First-principles data

According to HSE06, Ca8Pd5AuZn2 (#42) (Fmm2 configuration, 17% heteroatomic pairs) has a calculated band gap of 0.00 eV.
According to SCAN+rVV10, AgAuSrO2 (C2/c) has a volume of 17.1 Å³ per atom.
At the PBEsol level, Mo2Ge (P-31m) (remark: doubtful: it relaxed to a cell whose proportions differ from the given one's by over 8%) shows a formation energy of 0.38 eV per atom.
According to r2SCAN+D3(BJ), C6H8N2O2 (#14) (under 3 GPa) has a lattice constant a of 3.650 Å, a lattice constant b of 8.643 Å, a lattice constant c of 8.572 Å, a density of 1.746 g/cm³, a mean distance to the nearest neighbour of 1.160 Å and a shortest distance from C to its first shell of neighbours of 1.081 Å. In experiments on C6H8N2O2 (P21/c), a = 3.997, b = 8.918, c = 8.925 Å (single crystal, 173 K, single-crystal X-ray diffraction, on the paper's own axes).
According to PET-MAD-S 1.6 (machine-learned potential), TaTcIrAl (#215) has a transverse speed of sound in a polycrystal of 2.921 km/s and an elastic Debye temperature of 393.2 K.
At the OFR2 level, C3H5ClN2O (P21/c) shows a mean electron effective mass of 2.34 electron masses.
At the LDA level, FePt3 (#123) (remark: not the ground state) shows a density of states within about 0.2 eV of the Fermi level of 1.115 states/eV per atom, a mean Fermi velocity of 3.969 10⁵ m/s, a spin polarisation near the Fermi level of 10.80 % and a largest spin moment on one atom of 2.867 μB. Measurements on FePt3 (phase not stated) find an ordered moment of 3.3 μB (for Fe).
At the LDA level, Ni2PdCuSn4 (#164) shows a volume of 17.5 Å³ per atom.
According to rVV10, C18H14N2O2S2 (#14) has a volume of 9.8 Å³ per atom. As measured, it has a volume of 10.31 Å³/atom (296 K, diffraction).
At the MACE-MPA-0 (machine-learned potential) level, Hf3Ti3CoSeS (#174) (remark: without LO-TO splitting) shows a highest zone-center phonon frequency of 253 cm⁻¹.
At the HSE12s level, RbYBiH (R3m) shows a calculated smallest direct gap of 2.257 eV.
According to HSE06, stannite-type copper zinc germanium sulfide has a formation energy of -0.57 eV per atom.